Calculated properties

GGA-PBEsol predicts that tetragonal LaLiSb2 [#129] (biaxially strained by -0.75% in the (001) plane) has a unit-cell edge length a of 4.309 Å, a c-axis length of 10.99 Å, a volumetric mass density of 6.337 g/cm3, a mean NN distance of 2.967 Å, a shortest center-to-vertex distance in the La coordination polyhedron of 3.250 Å and a distance from lanthanum to the furthest atom in its first coordination sphere of 3.610 Å.
GGA-PBE gives Ti4CN3 [Cmmm] a unit-cell edge length a of 6.039 Å, a unit cell dimension b of 8.547 Å, a c-axis length of 3.017 Å, a volumetric mass density of 5.236 g/cm3, a mean NN distance of 2.125 Å and a shortest center-to-vertex distance in the N coordination polyhedron of 2.134 Å.
GGA-PBE predicts that monoclinic VWO4 [#10] has a unit-cell edge length a of 4.758 Å, a unit cell dimension b of 2.856 Å, a c-axis length of 4.769 Å, a volumetric mass density of 7.659 g/cm3, a mean NN distance of 1.967 Å and an interaxial angle β in the conventional cell of 91.86 degrees.
GGA-PBE predicts that monoclinic PbAu2Na2Ge [#8] (biaxially strained by +1.5% in the (001) plane) has a unit-cell edge length a of 11.04 Å, a unit cell dimension b of 4.699 Å, a c-axis length of 7.642 Å, a volumetric mass density of 8.287 g/cm3, a mean NN distance of 2.825 Å and a shortest center-to-vertex distance in the Pb coordination polyhedron of 2.888 Å.
PBE+U predicts that RbMn3F10 [Pmma] has a unit-cell edge length a of 7.736 Å, a unit cell dimension b of 7.287 Å and a c-axis length of 6.995 Å.
r²SCAN predicts that monoclinic NiCo3RuSi10 [#8] (at a pressure of 8 GPa) (remark: doubtful: the cells may differ in a second way, such as a distortion that only some of them made, so their differences needn't come from the stated change) has a unit-cell edge length a of 12.27 Å, a unit cell dimension b of 3.716 Å, a c-axis length of 9.182 Å, a mean NN distance of 2.258 Å, a shortest center-to-vertex distance in the Si coordination polyhedron of 2.221 Å and a distance from silicon to the furthest atom in its first coordination sphere of 3.307 Å.
GGA-PBEsol gives α-nickel monosulfide [#194] (biaxially strained by +1.2% in the (0001) plane) a unit-cell edge length a of 3.446 Å, a c-axis length of 5.020 Å, a volumetric mass density of 5.836 g/cm3, a mean NN distance of 2.353 Å, a shortest center-to-vertex distance in the Ni coordination polyhedron of 2.353 Å and a distance from nickel to the furthest atom in its first coordination sphere of 2.510 Å. In the lab, unstrained NiS (NiAs type, P63/mmc) shows a density of 5.5 g/cm³. In the lab, unstrained NiS (β, B8, P63/mmc) shows a = 3.42, c = 5.3 Å.
GGA-PBE predicts that tetragonal Ir2GdKSe6 [#123] (biaxially strained by +1.2% in the (001) plane) has a unit-cell edge length a of 4.882 Å, a c-axis length of 10.17 Å, a volumetric mass density of 7.223 g/cm3, a mean NN distance of 2.664 Å, a shortest center-to-vertex distance in the Se coordination polyhedron of 2.367 Å and a distance from selenium to the furthest atom in its first coordination sphere of 3.452 Å.
GGA-PBE predicts that Pt3Bi2Se2 [I213] has a unit-cell edge length a of 8.677 Å, a volumetric mass density of 11.81 g/cm3, a mean NN distance of 2.571 Å, a shortest center-to-vertex distance in the Pt coordination polyhedron of 2.464 Å and a distance from platinum to the furthest atom in its first coordination sphere of 2.464 Å. In experiments on it, a = 8.493 Å (powder X-ray diffraction).
GGA-PBEsol predicts that orthorhombic GaInPSb [#25] (biaxially strained by +1% in the (001) plane) has a unit-cell edge length a of 4.228 Å, a unit cell dimension b of 4.296 Å, a c-axis length of 5.970 Å, a volumetric mass density of 5.165 g/cm3, a mean NN distance of 2.529 Å and a shortest center-to-vertex distance in the P coordination polyhedron of 2.456 Å.
GGA-PBEsol gives wurtzite ZnS [P63mc] (+0.8% uniaxial strain along [11-20]) a unit-cell edge length a of 3.782 Å, a c-axis length of 6.202 Å, a volumetric mass density of 4.189 g/cm3, a mean NN distance of 2.321 Å, a shortest center-to-vertex distance in the S coordination polyhedron of 2.321 Å and a distance from sulfur to the furthest atom in its first coordination sphere of 2.325 Å. Experimentally, unstrained ZnS (P63mc) has a = 3.823 Å (298 K, powder X-ray diffraction). Experimentally, unstrained ZnS (wurtzite 2H, P63mc) has a density of 4.09 g/cm³ (X-ray density).
GGA-PBEsol predicts that orthorhombic ScTaO4 (scandium tantalate) [#36] has a unit-cell edge length a of 3.718 Å, a unit cell dimension b of 15.71 Å, a c-axis length of 5.199 Å, a volumetric mass density of 6.339 g/cm3 and a mean NN distance of 1.957 Å.